First-principles data

According to rVV10, H3OBr in R3m has a hole mass (harmonic mean over directions) of 1.206 m_e.
According to r²SCAN+rVV10, a free-standing 2D crystal of ordered MoSSe0.5Te0.5 in C2/m, monoclinic (3 layers) has a hole mass (harmonic mean over directions) of 1.055 m_e.
According to r²SCAN+rVV10, CrInO3 in R-3, rhombohedral has a hole mass (harmonic mean over directions) of 2.250 m_e and a largest spin moment on one atom of 2.593 μB. When CrInO3 (Pnma) is measured, the ordered moment is 2.5 μB (for Cr, at 1.5 K, by neutron diffraction, on a polycrystal).
According to PBEsol, ordered Na0.5Li0.5AlSe2 in I-4, tetragonal has a hole mass (harmonic mean over directions) of 0.614 m_e, a shear modulus (Hill average) of 11.53 GPa, a Young's modulus (Hill average) of 31.08 GPa, a highest zone-centre vibration of the computed cell of 372.8 cm⁻¹, a Poisson's ratio (Hill average) of 0.347 and a longitudinal speed of sound in a polycrystal of 3.829 km/s.
According to HSE06, Al4LuLa3O12 in Im-3m, cubic has a hole mass (harmonic mean over directions) of 0.809 m_e.
According to r²SCAN+rVV10, BiGaNi2Hf2 in I-42d, tetragonal has a hole mass (harmonic mean over directions) of 0.495 m_e.
According to TPSS, a free-standing 2D crystal of ordered In0.5Al0.125Ga0.375S0.75Se0.25 has a hole mass (harmonic mean over directions) of 3.563 m_e.
At the PBEsol level, CaSrSO in I4_1md, tetragonal shows a hole mass (harmonic mean over directions) of 0.906 m_e and a highest zone-centre vibration of the computed cell of 386.5 cm⁻¹.
According to r²SCAN+D3(BJ), W2Nb2O11 in R-3m, rhombohedral (remark: doubtful) has a hole mass (harmonic mean over directions) of 2.444 m_e.
According to r²SCAN+rVV10, a free-standing 2D crystal of nickel perrhenate in P-3m1, trigonal (1 layer) has a hole mass (harmonic mean over directions) of 2.459 m_e and a largest spin moment on one atom of 1.711 μB.
At the r²SCAN+D3(BJ) level, sodium hexachloropalladate in R-3, rhombohedral (remark: doubtful) shows a hole mass (harmonic mean over directions) of 1.479 m_e.
According to PBEsol, MnFrBr3 in P6_3/mmc, hexagonal (remark: not the ground state; doubtful) has a hole mass (harmonic mean over directions) of 1.134 m_e.
At the r²SCAN+D3(BJ) level, a free-standing 2D crystal of Ga4In2Te3Se3 in Cm, monoclinic (2 layers) shows a hole mass (harmonic mean over directions) of 0.930 m_e.
According to SCAN+rVV10, AgCsS3 in C2/c, monoclinic has a hole mass (harmonic mean over directions) of 1.816 m_e.
According to HSE06, ordered Al0.5Ga0.5PTe2Se2 in P1, triclinic (remark: doubtful) has a hole mass (harmonic mean over directions) of 0.505 m_e.
According to r2SCAN, Rb2GeClBr3 in Immm, orthorhombic has a hole mass (harmonic mean over directions) of 0.169 m_e, a shear modulus (Hill average) of 8.61 GPa, a Young's modulus (Hill average) of 22.49 GPa, a Poisson's ratio (Hill average) of 0.306, a longitudinal speed of sound in a polycrystal of 2.962 km/s and a transverse speed of sound in a polycrystal of 1.565 km/s.